Formula	Symmetry	Case	Method	Remark	Result	experimental value
HfC	No. 194	NiAs-type input structure	GGA-PBE	-	mean density of states in a window of roughly ±0.2 eV centred on EF 0.227 states/eV per atom; mean Fermi velocity ⟨vF⟩ 4.790 10⁵ m/s; Voigt–Reuss–Hill shear modulus 134.6 GPa; Young's modulus E in the Hill approximation 333.7 GPa; energy relative to the rock-salt phase 552.3 meV per atom; Voigt-Reuss-Hill Poisson ratio ν_VRH 0.239	HfC (B1 NaCl, Fm-3m): Young's modulus 461 GPa (298 K); HfC (cubic, Fm-3m): Poisson's ratio 0.18; HfC (rock salt, Fm-3m): shear modulus 179 GPa
PtCu4Al2	R3m	-	EAM (force field)	without LO-TO splitting	highest phonon wavenumber at q = 0 (without LO–TO splitting) 289 cm^-1	-
Pt3MgCaO8	No. 160	-	GGA-PBE	-	conduction-band effective mass 1.17 m0	-
TiSSe	P3m1	-	LDA	-	mean density of states in a window of roughly ±0.2 eV centred on EF 0.270 states/eV per atom; mean Fermi velocity ⟨vF⟩ 3.708 10⁵ m/s	-
HfRuNiSi2	I-4m2	-	GGA-PBE	doubtful: it includes the strain energy of another functional's geometry	E_f -0.7 eV/atom	-
SiGe	No. 44	-	GGA-PBEsol	-	bulk elastic modulus 81 GPa	-
Cu4Cl3Br	No. 123	-	GGA-PBE	doubtful: it includes the strain energy of another functional's geometry	E_f 0.1 eV/atom	-
MnCdTe2	No. 8	shear strain of +0.75% between the [100] and [010] directions	rSCAN	-	maximum local spin moment 4.213 Bohr magnetons	-
CoMnF4	No. 35	-0.8% uniaxial deformation along [010]	MACE-MPA-0 (machine-learned potential)	-	elastic strain energy 0.357 meV per atom; longitudinal stress in uniaxial tension (+) or compression (−) -1.073 GPa	-
LaMnZn2	P4/mmm	-	GGA-PBEsol	-	volume per atom 18 Å³ per atom	-
Cd3Mg2SeTe4	No. 160	-	PET-OMAD-S+D3(BJ) (machine-learned potential)	-	volume per atom 31 Å³ per atom	-
TiZrNbHfO8	No. 82	biaxially strained by +3.6% in the (001) plane, cell otherwise fixed	GGA-PBE	-	calculated bandgap energy 0.0 eV	-
NaCl-type RbCl	-	-	LDA	without LO-TO splitting	highest phonon wavenumber at q = 0 (without LO–TO splitting) 132 cm^-1	RbCl (Fm-3m): highest zone-centre phonon 118 cm⁻¹ (film, far-infrared transmission)
TaCuO3	No. 167	-	vdW-DF2	-	volume per atom 12 Å³ per atom	-
Rh3Si2	No. 164	biaxial ε∥ = -1%, (0001) plane	r²SCAN	-	strain perpendicular to the (0001) plane 1.314 %	-
GaBP2	No. 156	+1% uniaxial deformation along [0001]	revPBE	-	elastic strain energy 1.337 meV per atom; longitudinal stress in uniaxial tension (+) or compression (−) 2.638 GPa	-
Ga2AlInS6	No. 8	-1.5% uniaxial deformation along [010]	GGA-PBEsol	-	elastic strain energy 1.681 meV per atom; longitudinal stress in uniaxial tension (+) or compression (−) -1.710 GPa	-
MoPtSe2Te2	No. 156	-	LDA (VWN)	-	mean density of states in a window of roughly ±0.2 eV centred on EF 0.521 states/eV per atom	-
Fe2Co3Au3	Pmmm	-	GGA-PBE	-	E_f 0.1 eV/atom	-
CoI2	No. 164	-	LDA (VWN)	-	mean density of states in a window of roughly ±0.2 eV centred on EF 0.885 states/eV per atom; mean Fermi velocity ⟨vF⟩ 2.367 10⁵ m/s; degree of spin polarisation around EF 86.85 %; maximum local spin moment 0.869 Bohr magnetons	-
Pb3Ge5	No. 156	-	PET-OMat-S (machine-learned potential)	doubtful: it relaxed to a cell whose proportions differ from the given one's by over 8%	volume per atom 30 Å³ per atom	-
Y2Si2O7	No. 227	at 6 GPa	GGA-PBEsol	-	conduction-band effective mass 1.19 m0	-
Hf2LaNaS6	No. 38	-	r²SCAN	doubtful: it includes the strain energy of another functional's geometry	E_f -1.8 eV/atom	-
In4AuCu7	No. 187	at 8 GPa	GGA-PBEsol	-	mean density of states in a window of roughly ±0.4 eV centred on EF 0.200 states/eV per atom	-
HfSiO4	No. 113	at 5 GPa	GGA-PBEsol	-	conduction-band effective mass 1.58 m0	-
NbTaP2	No. 156	-	PET-MAD-S 1.6 (machine-learned potential)	without LO-TO splitting	highest phonon wavenumber at q = 0 (without LO–TO splitting) 444 cm^-1	-
AlGaAsSb	No. 156	+3.6% uniaxial deformation along [1-100]	GGA-PBE	-	frequency of the lowest Γ-point optical mode (negative values denote imaginary frequencies) 47.14 cm^-1	-
Nb4HfC5	No. 166	-	PW91	-	mean density of states in a window of roughly ±0.2 eV centred on EF 0.261 states/eV per atom	-
MgZn3O4	P3m1	-	HSE	-	calculated bandgap energy 2.9 eV	Mg0.25Zn0.75O (alloy, wurtzite, P63mc): band gap 3.8 eV (film, 300 K, optical absorption)
C15 V2Zr	-	-	GGA-PBE	-	mean density of states in a window of roughly ±0.2 eV centred on EF 1.858 states/eV per atom	-
BiLi7O6	No. 146	-	revPBE	-	calculated min. direct gap 2.166 eV	-
Sn2VMoS8	No. 12	-	GGA-PBEsol	-	calculated bandgap energy 0.0 eV	-